Calculated properties

* orthorhombic NbAsS [Immm]: optB88-vdW (remark: without LO-TO splitting) top optical phonon 307 cm-1
* hexagonal SnFe<sub>3</sub>Ge<sub>2</sub> [P6/mmm], -1.5% axial strain along [11-20] at fixed cross-section: SevenNet-l3i5 (machine-learned potential) (remark: without LO-TO splitting) top optical phonon 284 cm-1
* tetragonal CaAuAlSi2 [#119]: DFT-HSE06 (remark: without LO-TO splitting) top optical phonon 464 cm-1
* rock-salt ZnO [Fm-3m], -0.5% uniaxial strain along [001]: DFT-r2SCAN (remark: without LO-TO splitting) top optical phonon 258 cm-1; vs measured: unstrained ZnO (P63mc): highest zone-centre phonon 551.7 cm⁻¹ (single crystal, 10 K, inelastic neutron scattering)